Crystal & Space group & experiment & Functional & Cell volume per atom [Å3/atom] \\
\hline
Li5 Na1 O6 & #155 & - & optB88-vdW & 9 \\
Ni2 Si2 Yb1 & #69 & - & PBEsol & 14 \\
Ag1 Mg1 Zr1 & #129 & - & PBEsol & 20 \\
Ca1 Hf1 N2 & #166 & - & PBEsol & 13 \\
Mo1 Ni2 & #139 & - & vdW-DF3-opt1 & 12 \\
Ge2 Hf3 Si4 Ti1 V2 & #25 & - & PET-OMat-S (machine-learned potential) & 16 \\
Ag1 Br1 H3 N1 & #11 & volume = 13.75 Å³/atom (100 K, diffraction) & r2SCAN+D3(BJ)-ATM & 14 \\
Al1 Ga4 Ir1 & #140 & - & OFR2 & 16 \\
RbKCdO2 & I4mm & - & SevenNet-l3i5 (machine-learned potential) & 24 \\
In2 Rh1 & #225 & - & PBEsol & 21 \\
Co2 Ru1 Si3 Ti3 & #38 & - & r²SCAN & 13 \\
Ga1 Pt4 Sn5 Y4 & #1 & - & PET-MAD-S 1.6 (machine-learned potential) & 22 \\
K2O6ICl & Pm & - & PBEsol & 18 \\
In5Ga3S8 & Cm & - & rev-vdW-DF2 & 25 \\
Bi1 Ga2 Hf3 Ni4 Sb1 Zr1 & #5 & - & PET-OMat-S (machine-learned potential) & 18 \\
Al3 Pt1 Ru2 & #123 & - & PBEsol & 13 \\
La1 Pt4 & #139 & - & MS-B86bl & 19 \\
PbSb2O6-type CaSb2O6 & P-31m & volume = 13.27 Å³/atom (294 K, diffraction) & HSE06 & 13 \\
C3 La2 Mo1 W1 & #8 & - & PET-OMAD-S (machine-learned potential) & 16 \\
Bi2 Sb1 Sc1 Te6 & #6 & - & HSE06+D3 & 33 \\
Co1 Fe4 Mn2 Ni2 Pd3 & #25 & - & PBEsol & 12 \\
Ba1 Pt1 & #194 & volume = 30.01 Å³/atom (293 K, diffraction) & PET-OMat-S (machine-learned potential) & 32 \\
Co2 Ir1 V2 & #127 & - & PET-OMat-S (machine-learned potential) & 12 \\
Sc2NiAl4Ge2 & I4/mmm & - & r²SCAN & 17 \\